cubic AgTe (No. 216) was studied in DFT (LDA), where its density of states within about 0.2 eV of the Fermi energy equals 0.770 states/eV per atom and its Fermi velocity averaged over the Fermi surface equals 6.239 10⁵ m/s.
rhombohedral Re2Pt2SnSb (No. 160) was studied in DFT-PBEsol, where its density of states within about 0.2 eV of the Fermi energy equals 1.089 states/eV per atom, its spin polarization ratio near the Fermi energy equals -0.04 % and its highest spin magnetic moment among all atomic sites equals 1.391 Bohr magnetons.
Within RPBE, Co (Fm-3m) is found to have a density of states within about 0.2 eV of the Fermi energy of 1.209 states/eV per atom, a Fermi velocity averaged over the Fermi surface of 3.664 10⁵ m/s, a spin polarization ratio near the Fermi energy of -74.72 %, a GH of 94.10 GPa, a VRH-averaged elastic modulus E of 242.9 GPa and an elastic stiffness coefficient c11 of 267.6 GPa. Measurements on it find a Young's modulus of 199.7 GPa (β (fcc), 298 K) and a C11 of 225 GPa (298 K). Measurements on Co (P63/mmc) find a shear modulus of 77.47 GPa (averaged experimental value referred to 0 K).
hexagonal ScRuGe (No. 189) (-3.6% biaxial strain in the (0001) plane) was studied in DFT-r2SCAN (remark: doubtful), where its density of states within about 0.2 eV of the Fermi energy equals 0.445 states/eV per atom.